Calculated properties

formula & space group & system & theory & remark & result & experiment \\
\hline
BaLaMnNbO6 & P1 & - & PBEsol & not the ground state; doubtful & theoretical largest energy gap near the Fermi level 0.562 eV & - \\
Li2TiTeO6 & R3 & Ta substituting for Ti, 1 in 4 & HSE06 & - & theoretical largest energy gap near the Fermi level 3.812 eV; theoretical energy gap between occupied and unoccupied states 0.000 eV & undoped Li2TiTeO6 (Pnn2): band gap 3.67 eV \\
La5YO9 & P31m & substitutional Sc impurity at the La site (7-fold site), 1 in 10 & GW (G0W0@r2SCAN) & - & theoretical largest energy gap near the Fermi level 5.412 eV; theoretical energy gap between occupied and unoccupied states 5.412 eV & - \\
Mg2OS & Pmmn & substitutional As impurity at the S site, 1 in 8 & HSE06 & - & theoretical largest energy gap near the Fermi level 2.341 eV; theoretical energy gap between occupied and unoccupied states 1.203 eV; net magnetic moment of the simulation cell (spin only) 1 μB; largest atomic spin magnetic moment 0.405 μB & - \\
Rb4IrO4 & C2/m & - & r2SCANh & - & theoretical largest energy gap near the Fermi level 1.960 eV; theoretical energy gap between occupied and unoccupied states 1.960 eV; largest atomic spin magnetic moment 1.410 μB & - \\
Sb2Se2Te & R3m & substitutional Cl impurity at the Se site (6-fold site), 1 in 14 & rVV10 & - & theoretical largest energy gap near the Fermi level 0.278 eV; theoretical energy gap between occupied and unoccupied states 0.000 eV & - \\
AgH4WNS4 & I-4 & substitutional Si impurity at the N site, 1 in 4 & HSE06+D3(BJ) & - & theoretical largest energy gap near the Fermi level 2.522 eV; theoretical energy gap between occupied and unoccupied states 0.000 eV & - \\
Cu2ZnSiS2Se2 & C2 & substitutional Mn impurity at the Cu site, 1 in 8 & HSE06 & doubtful: the moment doesn't fit the electron count, so bands are partly filled on this k-mesh & theoretical largest energy gap near the Fermi level 1.836 eV; theoretical energy gap between occupied and unoccupied states 0.000 eV; net magnetic moment of the simulation cell (spin only) 4.5 μB; largest atomic spin magnetic moment 4.084 μB & - \\
Ba2InSbSe5 & P2_1 & substitutional Al impurity at the In site, 25% Al & HISS & doubtful: the cells may differ in a second way, such as a distortion that only some of them made, so their differences needn't come from the stated change & theoretical largest energy gap near the Fermi level 1.685 eV; theoretical energy gap between occupied and unoccupied states 1.685 eV & undoped Ba2InSbSe5 (Cmc21): band gap 1.92 eV (powder) \\
Si2Te3 & - & two-dimensional structure & HSE06 & - & theoretical largest energy gap near the Fermi level 0.680 eV; theoretical energy gap between occupied and unoccupied states 0.000 eV & - \\
MgZnAl4O8 & R3m & substitutional S impurity at the O site (next to 2 Al, 1 Mg and 1 Zn), 1 in 16 & HSE06 & - & theoretical largest energy gap near the Fermi level 3.723 eV; theoretical energy gap between occupied and unoccupied states 3.723 eV & - \\
Pt4S3Se5 & - & substitutional Bi impurity at the Pt site (site 4 of 4) in a sheet, 8.33% Bi & HSE06 & doubtful & theoretical largest energy gap near the Fermi level 0.726 eV & - \\
MgSn3Zn2O6 & Cm & - & HSE06+D3(BJ) & - & theoretical largest energy gap near the Fermi level 2.872 eV; theoretical energy gap between occupied and unoccupied states 2.872 eV & - \\
BaCa2ZnSe4 & Cmcm & Lu substituting for Ba, 16.7% Lu & r2SCAN & - & theoretical largest energy gap near the Fermi level 1.806 eV; theoretical energy gap between occupied and unoccupied states 0.000 eV & - \\
Ba2Lu2O5 & Ima2 & substitutional N impurity at the O site (site 1 of 3), 1 in 20 & HSE06 & - & theoretical largest energy gap near the Fermi level 1.982 eV; theoretical energy gap between occupied and unoccupied states 1.982 eV; net magnetic moment of the simulation cell (spin only) 1 μB; largest atomic spin magnetic moment 0.744 μB & - \\
In2HfSe3 & P2_1/m & - & HSE06 & - & theoretical largest energy gap near the Fermi level 0.616 eV; theoretical energy gap between occupied and unoccupied states 0.616 eV & - \\
In2STe2 & Fdd2 & - & MGGAC & - & theoretical largest energy gap near the Fermi level 2.157 eV; theoretical energy gap between occupied and unoccupied states 2.157 eV & - \\
LaSc3O6 & R3 & substitutional Zr impurity at the La site, 1 in 4 & HSE06 & - & theoretical largest energy gap near the Fermi level 4.370 eV; theoretical energy gap between occupied and unoccupied states 1.483 eV; net magnetic moment of the simulation cell (spin only) 1 μB; largest atomic spin magnetic moment 0.496 μB & - \\
SrMnCr2O8 & P-3 & substitutional W impurity at the Cr site, 1 in 6 & HSE06 & not the ground state & theoretical largest energy gap near the Fermi level 2.371 eV; theoretical energy gap between occupied and unoccupied states 2.371 eV; net magnetic moment of the simulation cell (spin only) 15 μB; largest atomic spin magnetic moment 4.235 μB & - \\
Ti2Si3C5 & I-4m2 & substitutional Ge impurity at the C site (next to 2 Si and 2 Ti), 1 in 25 & HSE06 & - & theoretical largest energy gap near the Fermi level 0.925 eV; theoretical energy gap between occupied and unoccupied states 0.925 eV & - \\
chalcopyrite CdGeP2 & I-42d & substitutional Sn impurity at the Ge site, 1 in 8 & HSE06 & - & theoretical largest energy gap near the Fermi level 1.611 eV; theoretical energy gap between occupied and unoccupied states 1.611 eV & undoped CdGeP2 (I-42d): band gap 1.72 eV \\
BaCrP2O7 & P-1 & neutral Ba self-interstitial, 44-atom cell & HSE06 & - & theoretical largest energy gap near the Fermi level 2.424 eV; theoretical energy gap between occupied and unoccupied states 2.424 eV; net magnetic moment of the simulation cell (spin only) 18 μB; largest atomic spin magnetic moment 3.996 μB & - \\
M-type LuTaO4 & C2/c & Ni substituting for Ta, 1 in 4 & CAM-B3LYP & doubtful & theoretical largest energy gap near the Fermi level 3.648 eV & - \\
CdSiP2 chalcopyrite & - & substitutional Te impurity at the P site, 1 in 16 & HSE06 & - & theoretical largest energy gap near the Fermi level 1.732 eV; theoretical energy gap between occupied and unoccupied states 0.000 eV & undoped CdSiP2 (I-42d): band gap 2.2 eV \\